DFT results

r2SCAN predicts that the Ti-Ru-Be compound Ti2RuBe (Fm-3m) has a volume per atom of 13.8 Å^3/atom. r2SCAN predicts that NaSCN (Pnma) has a volume per atom of 18.8 Å^3/atom. In the lab, it shows a volume of 19.36 Å³/atom (diffraction). r2SCAN+U+rVV10 gives CrRb2BrCl3 (Aea2) a volume per atom of 29.5 Å^3/atom. PBE predicts that ReTeS (F-43m) has a volume per atom of 22.0 Å^3/atom. In experiments on it, the volume is 21.19 Å³/atom (diffraction). r2SCAN+D4 predicts that ScZr2Cl3 (C2/m) has a volume per atom of 22.9 Å^3/atom. PBEsol gives Sm3CSb (Pm-3m) a volume per atom of 24.0 Å^3/atom. r2SCAN+U predicts that VCoLiSiO6 (C2) has a volume per atom of 11.3 Å^3/atom. r2SCAN predicts that yttrium beryllium oxide (Y2BeO4) (Pnma) has a volume per atom of 12.7 Å^3/atom. Experimentally, Y2BeO4 (Pnma) has a volume of 12.98 Å³/atom (diffraction). r2SCAN+rVV10 gives BaZnGe2Se6 (P1) a volume per atom of 26.4 Å^3/atom. r2SCAN gives the Au-Cu-Sn compound Au2CuSn (P6_3/mmc) a volume per atom of 18.5 Å^3/atom. r2SCAN+rVV10 predicts that Td-WTe2 has a volume per atom of 26.3 Å^3/atom. r2SCAN gives Mg4NiSiH4 (Amm2) a volume per atom of 13.3 Å^3/atom. r2SCAN predicts that the Mg-Ru-Ga compound MgRuGa2 (Fm-3m) (non-spin-polarized) has a volume per atom of 14.8 Å^3/atom. r2SCAN+D4 predicts that C2SF6 (P21/m) has a volume per atom of 13.5 Å^3/atom. LDA predicts that the Y-Au-Sn compound YAuSn (R3m) has a volume per atom of 23.3 Å^3/atom. In experiments on YAuSn (P63mc), the volume is 22.87 Å³/atom (diffraction). PBEsol predicts that Ni2CoSn (Cmcm) has a volume per atom of 12.4 Å^3/atom. r2SCAN predicts that lead lutetium tantalum oxide (Pb2LuTaO6) (C2/c) has a volume per atom of 14.2 Å^3/atom. r2SCAN gives copper beryllium telluride (Cu2Be3Te4) (P-43m) a volume per atom of 22.1 Å^3/atom. r2SCAN predicts that BaVRuH6 (Fdd2) has a volume per atom of 12.0 Å^3/atom. r2SCAN+U predicts that potassium iron oxide (K2Fe3O6) (C2/m) has a volume per atom of 13.2 Å^3/atom. r2SCAN predicts that the Ba-Ca-Sn compound BaCaSn (F-43m) has a volume per atom of 43.1 Å^3/atom. HSE06 gives thallium titanium tungsten oxide (Tl2TiWO6) (R3m) a volume per atom of 13.6 Å^3/atom. r2SCAN+U predicts that sodium bismuth manganese oxide (NaBiMn2O6) (R3) has a volume per atom of 10.7 Å^3/atom. PBE gives tungsten osmium boride (WOs2B6) (P6_3/mmc) a volume per atom of 9.2 Å^3/atom.